compound, space group, system, functional, remark, result, expt.
Cl2HK, R-3m, -, DFT (r2SCAN), without LO-TO splitting, highest optical phonon frequency at Γ 811 cm^-1, -
AlBeInSe3Te, P1, -, r2SCAN+D3(BJ)-ATM, -, ε_s 10, -
H6HfTe3Ti2, Cm, -, hybrid DFT (HSE06), -, calculated E_gap 0.4 eV, -
Br2CdCl2K2, I4/mmm, -, WC, -, modulus of rigidity (Hill average) 7.62 GPa; aggregate Young's modulus Y (VRH) 20.23 GPa; c11 42.88 GPa; c12 8.21 GPa; c13 10.08 GPa, -
Ca3Sn2Zn, P4/mmm, -, BEEF-vdW, -, ΔH_f -0.5 eV per atom, -
Ag2Ca3La3Mg4, Imm2, -, HISS, -, D(E) averaged from about 0.4 eV below to about 0.4 eV above E_F 0.657 states/eV per atom; ΔE_mix vs. Fm-3m CaMg2La and Fm-3m CaAg2La 26.29 meV atom⁻¹, -
SSeZn2, P-4m2, -, DFT (LDA), -, lowest zone-centre optic mode frequency (negative when imaginary) 56.62 cm^-1, -
MoIr3, P63/mmc, +0.75% biaxial strain in the (0001) plane, DFT (r2SCAN), -, lowest zone-centre optic mode frequency (negative when imaginary) 97.27 cm^-1, -
copper cadmium germanium sulfide, I-4, with the lattice vectors of Cu2ZnGeS4, hybrid DFT (HSE06), -, calculated lowest direct bandgap 1.970 eV, "unstrained Cu2CdGeS4 (orthorhombic wurtzite-like, Pmn21): band gap 2.05 eV (quoted from earlier experiment)"
HfSr2Te4, Pbam, -, AM05, -, calculated E_gap 0.4 eV, -
SiV5, Cmmm, at a pressure of 3 GPa, HISS, -, volume 13 Å3/atom, -
Pt3Rh, Pm-3m, -, DFT (r2SCAN), -, D(E) averaged from about 0.2 eV below to about 0.2 eV above E_F 1.743 states/eV per atom; Drude plasma energy ħω_p averaged over directions 8.164 eV; mean ρ_0 × λ over crystal directions 3.724 10⁻¹⁶ Ω m², -
RbCdInBr6, P312, -, DFT (r2SCAN), -, ΔH_f -1.4 eV per atom, -
Au2La4O, I4/mmm, -, hybrid DFT (HSE06), -, lowest zone-centre optic mode frequency (negative when imaginary) 37.69 cm^-1, -
GePt2SiTi2, R3m, -, DFT-PBEsol, -, electron effective mass 0.54 mₑ, -
Ge9Si, I-4m2, under uniaxial strain of -0.8% in the [110] direction, r2SCAN0, -, volume 22 Å3/atom, -